## Cs2CuPbF6 in Fm-3m
PBEsol results
net magnetic moment μ: 0.10 Bohr magnetons per atom

## Ti2Ge2O7 in C2/m, at the lattice parameters of Ti2Si2O7
HSE06 results
net magnetic moment μ: 0.18 Bohr magnetons per atom

## AgCu2GaO4 in I-42m
PBEsol+U results
net magnetic moment μ: 0.25 Bohr magnetons per atom

## VZn3 in P63/mmc
LDA results
net magnetic moment μ: 0.16 Bohr magnetons per atom

## MnCo2Zn4 in R-3m
PBEsol results
net magnetic moment μ: 0.56 Bohr magnetons per atom

## PtPdNi2 in Cmmm
HSE06 results
net magnetic moment μ: 0.76 Bohr magnetons per atom

## Ba2CeRuO6 in Fm-3m
HSE06 results
net magnetic moment μ: 0.20 Bohr magnetons per atom

## GdFe2 in Fd-3m
LDA results
remark: not the ground state
net magnetic moment μ: 3.22 Bohr magnetons per atom
measured: saturation moment per atom 1.309 μB (polycrystal, 5 K, SQUID magnetometry)

## CrWMo2Pt8 in I4/mmm
PBEsol+SOC results
net magnetic moment μ: 0.07 Bohr magnetons per atom

## MnAl in Pm-3m, biaxially strained by +1.6% in the (110) plane
optPBE-vdW results
net magnetic moment μ: 0.93 Bohr magnetons per atom

## VNi2Si2 in I4/mmm
r2SCAN results
net magnetic moment μ: 0.22 Bohr magnetons per atom

## Cs2NiPdCoS4 in C2/m
PBEsol results
net magnetic moment μ: 0.11 Bohr magnetons per atom

## Mn2InSn in P4/mmm
WC results
remark: not the ground state
net magnetic moment μ: 1.44 Bohr magnetons per atom

## Pd2Co5NiGe4 in Fmm2
r2SCAN results
net magnetic moment μ: 0.43 Bohr magnetons per atom

## Mn3FeCo2Ni2 in C222
TASK results
net magnetic moment μ: 2.27 Bohr magnetons per atom

## FeI4 in Cmmm
r2SCAN+rVV10 results
remark: doubtful: it relaxed to a cell whose proportions differ from the given one's by over 8%
net magnetic moment μ: 0.00 Bohr magnetons per atom

## ReTiMoS6 in P3m1
LDA+SOC results
net magnetic moment μ: 0.00 Bohr magnetons per atom

## CrMn2Ni in Fm-3m
PBEsol results
remark: doubtful
net magnetic moment μ: 1.02 Bohr magnetons per atom

## LiNi7 in Fm-3m, at the lattice parameters of PtNi7
PBEsol results
net magnetic moment μ: 0.49 Bohr magnetons per atom

## Mn6InGaC2 in Fm-3m, +2% uniaxial strain along [001], other dimensions held
r2SCAN results
net magnetic moment μ: 1.98 Bohr magnetons per atom

## Ti4TaCo5 in P4/mmm
MS-B86bl results
net magnetic moment μ: 0.44 Bohr magnetons per atom

## Ge2MnSe4 in R-3m, under 3 GPa
LDA results
net magnetic moment μ: 0.38 Bohr magnetons per atom

## Fe3PbGe2 in P-6m2, at the lattice parameters of Fe3Sn2Pb
AM05 results
net magnetic moment μ: 1.23 Bohr magnetons per atom

## Fe5Ga in C2/m, uniaxial ε_[010] = +2.4%, ε⊥ = 0
PBEsol results
net magnetic moment μ: 1.85 Bohr magnetons per atom